Computed values

crystal & space group & case & method & result & experiment \\
\hline
AgS$_{2}$ & #9 & arsenic replacing sulfur (site 4 of 4), site fraction 1/24 & r²SCAN & lattice parameter along the a axis 6.338 Å; lattice constant b 11.19 Å; length of lattice vector c 7.890 Å; mean shortest interatomic distance from the doping site 2.282 Å; ΔV/V (per-atom volumes) 0.563 % & - \\
Rh$_{3}$Ga$_{2}$Al$_{2}$ & #166 & - & r²SCAN & lattice parameter along the a axis 4.186 Å; length of lattice vector c 20.32 Å & - \\
NbVMo$_{6}$ & #38 & - & r²SCAN & lattice parameter along the a axis 4.450 Å; lattice constant b 6.301 Å; length of lattice vector c 8.891 Å & - \\
MgLaSn & #189 & zirconium replacing lanthanum, site fraction 1/9 & r²SCAN & lattice parameter along the a axis 7.910 Å; length of lattice vector c 4.626 Å; average distance from the dopant site to its 11 nearest neighbors 3.393 Å; ΔV/V (per-atom volumes) -2.761 % & - \\
CoCu2Al2 & R3m & Ga substituting for Al (next to 9 Al and 3 Co), 1 in 14 & r²SCAN & lattice parameter along the a axis 2.684 Å; length of lattice vector c 30.91 Å; average distance from the dopant site to its 12 nearest neighbors 2.676 Å; ΔV/V (per-atom volumes) 0.063 % & - \\
BeTlCl$_{3}$ & #12 & - & HSE06 & lattice parameter along the a axis 11.24 Å; lattice constant b 8.840 Å; length of lattice vector c 5.518 Å; density 3.887 g/cm³; mean distance to the closest neighbouring atom 2.247 Å; cell angle beta (conventional cell) 94.62 degrees & - \\
Mg$_{4}$AlTaO$_{8}$ & #216 & - & r²SCAN & lattice parameter along the a axis 8.362 Å & - \\
Fe$_{4}$Co$_{3}$ & #139 & - & PBEsol & lattice parameter along the a axis 2.801 Å; length of lattice vector c 19.66 Å & - \\
ScZr$_{2}$PdCu$_{2}$Al$_{3}$ & #38 & indium replacing palladium, site fraction 1/4 & r²SCAN & lattice parameter along the a axis 4.070 Å; lattice constant b 11.43 Å; length of lattice vector c 6.647 Å; average distance from the dopant site to its 9 nearest neighbors 2.794 Å; ΔV/V (per-atom volumes) 1.549 % & - \\
Pb$_{8}$Te & #139 & - & r²SCAN & lattice parameter along the a axis 10.49 Å; length of lattice vector c 5.113 Å; density 10.54 g/cm³; mean distance to the closest neighbouring atom 3.472 Å; separation of the closest pair of atoms 3.467 Å & - \\
4H-NbSe$_{2}$ & - & nitrogen replacing selenium (site 3 of 4), site fraction 1/24 & r2SCAN+D3(BJ) & lattice parameter along the a axis 3.444 Å; length of lattice vector c 25.26 Å; average distance from the dopant site to its 3 nearest neighbors 2.024 Å; ΔV/V (per-atom volumes) -0.853 % & - \\
Ca$_{2}$ScAgTe$_{4}$ & #10 & - & r²SCAN & lattice parameter along the a axis 7.521 Å; lattice constant b 4.369 Å; length of lattice vector c 7.644 Å & - \\
In$_{6}$GaAs$_{7}$ & #119 & - & r²SCAN & lattice parameter along the a axis 4.275 Å; length of lattice vector c 42.35 Å & - \\
CsCl-type NpTe & - & - & PBEsol & lattice parameter along the a axis 3.694 Å; density 12.01 g/cm³; mean distance to the closest neighbouring atom 3.199 Å; separation of the closest pair of atoms 3.199 Å & - \\
SrHgPb & #36 & - & r²SCAN & lattice parameter along the a axis 5.054 Å; lattice constant b 8.735 Å; length of lattice vector c 8.299 Å & - \\
alpha-BaZrP$_{2}$O$_{8}$ & - & - & HSE06 & lattice parameter along the a axis 8.658 Å; lattice constant b 5.320 Å; length of lattice vector c 7.919 Å & a = 8.563, b = 5.308, c = 7.896 Å (298 K, powder X-ray diffraction, on the paper's own axes) \\